Computed values

Compound	Space group	Case	Method	Remark	Result	measured
Ba2InGa7	P-4m2	neutral Ba-on-Ga antisite (site 2 of 5), 30-atom cell, from the pure elements	AM05	doubtful: it includes the strain energy of another functional's geometry	formation enthalpy 1.42 eV	-
Hf<sub>2</sub>CuZn<sub>6</sub>	P-3m1, no. 164	(10-10) face, film 9.2 angstroms in thickness	HSE12s	-	computed band gap E<sub>g</sub> 0.00 eV	-
FeRu<sub>3</sub>Ga<sub>4</sub>	P4/mmm, no. 123	-	GGA-PBEsol	-	net spin moment 0.17 μ_B/atom	-
Zr<sub>2</sub>Cr<sub>3</sub>Si	P6<sub>3</sub>/mmc, no. 194	-	r²SCAN	-	a 4.964 angstrom; c 8.374 angstrom	-
ordered Cd<sub>0.6</sub>Zn<sub>0.4</sub>S<sub>0.6</sub>Se<sub>0.4</sub>	Imm2, no. 44	(1 0 0) face, film 4.0 angstroms in thickness	r²SCAN	-	E<sub>vac</sub> − E<sub>VBM</sub> 5.88 eV	-
TaSe4	C2/c	-	r²SCAN	-	average DOS within approximately ±0.4 eV of the Fermi level 0.254 states/eV per atom	-
BaAg<sub>2</sub>Al<sub>2</sub>	I4/mmm, no. 139	(1 0 0) face, film 4.4 angstroms in thickness	GGA-PBEsol	-	computed band gap E<sub>g</sub> 0.00 eV	-
Ge2As2Te5	P-3m1	Sb substituting for Ge, 25% Sb	r2SCAN+rVV10	-	computed gap between the highest occupied and lowest unoccupied levels 0.000 eV	-
MgIrCoAl	F-43m, no. 216	(1 1 0) face, film 8.4 angstroms in thickness	HSE	-	net spin moment 0.41 μ_B/atom	-
La<sub>4</sub>Ti<sub>3</sub>O<sub>12</sub>	R-3, no. 148	titanium-site cadmium (CdTi) (site 2 of 2), 1/6 substitution	HSE	-	computed maximum gap around the Fermi energy 1.906 eV; computed gap between the highest occupied and lowest unoccupied levels 1.155 eV; total magnetic moment per cell 2 Bohr magnetons; largest local magnetic moment (spin contribution) 0.628 Bohr magnetons	undoped La4Ti3O12 (R-3): band gap = 3.9 eV (powder, diffuse reflectance)
ordered Rb<sub>0.5</sub>K<sub>0.5</sub>AuS	Amm2, no. 38	sulfur-site arsenic (AsS) (6-fold site), 1/8 substitution	SOGGA	doubtful: it relaxed to a cell whose proportions differ from the given one's by over 8%	total magnetic moment per cell 0.999 Bohr magnetons; largest local magnetic moment (spin contribution) 0.260 Bohr magnetons	-
Sc3HfSn2C2	P3m1	neutral C vacancy (next to 3 Hf and 3 Sc), 32-atom cell, from the pure elements	GGA-PBEsol	-	formation enthalpy 2.78 eV	-